Simulation summary

Task: estimate the r2SCAN+rVV10 result for the (10-1) surface of Ga2Se5 [C2/m].
Answer: γ_surf 0.17 J/m^2

Task: estimate the r2SCAN+U result for CrP2O7 [P2_1, monoclinic] (remark: without scattering by spins).
Answer: a-axis lattice thermal conductivity κ_lat at 300 K (r2SCAN+U, phonon BTE) 5.79 W m⁻¹ K⁻¹, r2SCAN+U phonon thermal conductivity in the b direction at 300 K from the Boltzmann transport equation 3.06 W m⁻¹ K⁻¹, c-axis lattice thermal conductivity at 300 K from the Boltzmann transport equation with r2SCAN+U 4.00 W m⁻¹ K⁻¹, phonon thermal conductivity κph in the direction where it is highest, from the Boltzmann equation with r2SCAN+U at 300 K 5.99 W m⁻¹ K⁻¹ and average κL at 300 K without isotope scattering (r2SCAN+U, phonon BTE) 4.10 W m⁻¹ K⁻¹

Task: estimate the r2SCAN+rVV10 result for Ta5As4 [I4/m, tetragonal].
Answer: ρ 12.13 g/cm^3, ΔE vs. competing phases 0 meV per atom, cohesive energy Ec 6.60 eV/atom and DOS at EF 0.29 per eV per atom

Q: What does rev-vdW-DF2 give for alpha-tin monosulfide?
A: The volume is 24.6 Å^3/atom.
When it is measured, the volume is 24.19 Å³/atom (diffraction).

Q: What does r2SCAN+U give for ZnCoTe3O8 [C2, monoclinic]?
A: The ρ is 5.51 g/cm^3 and the ΔE vs. competing phases is 0 meV per atom.

Q: What does DFT-r2SCAN give for the Y3AgN (130) surface [Imma, orthorhombic]?
A: The γ_surf is 1.30 J/m^2.

Task: estimate the r2SCAN with spin-orbit coupling result for Y2Rh3Sn5 [Cmc21].
Answer: r2SCAN mean spin splitting at EF 21 meV

Task: estimate the Meep, on r2SCAN+U with the gap of HSE06 result for nickel tellurite [Pnma, orthorhombic].
Answer: wire-grid polarizer extinction ratio at 248 nm 9.6 dB and 248 nm transmittance as a wire-grid polarizer 69 %

Q: What does DFT-r2SCAN give for Sc2CuSe [Cmcm]?
A: The incompressibility is 90 GPa.

Task: estimate the DFT-HSE06 result for Mg2TeO5 [C2/c, monoclinic].
Answer: calculated electronic band gap 4.40 eV

Q: What does r2SCAN+U give for GeV3O9 [P4/ncc]?
A: The ρ is 3.37 g/cm^3 and the ΔE vs. competing phases is 35 meV per atom.

Q: What does DFT-r2SCAN give for K2Cu2ThS4 [C2/m, monoclinic]?
A: The magnetic moment is 0.00 μ_B/atom.

Task: estimate the DFT-r2SCAN result for TiTa4W3 [R3m].
Answer: ρ 16.25 g/cm^3, ΔE vs. competing phases 54 meV per atom, cohesive energy Ec 7.58 eV/atom and DOS at EF 0.99 per eV per atom

Task: estimate the r2SCAN+U result for Ba4FeTaO8 [Cmmm, orthorhombic].
Answer: volume 15.8 Å^3/atom

Q: What does DFT-HSE06 give for Rb2SiS3 [C2/m, monoclinic]?
A: The HSE06 BTE lattice thermal conductivity κL in the best-conducting direction at 300 K is 0.53 W m⁻¹ K⁻¹.

Task: estimate the DFT-HSE06 result for LaSnF7 [P2_1/c, monoclinic].
Answer: calculated minimum direct band gap 7.83 eV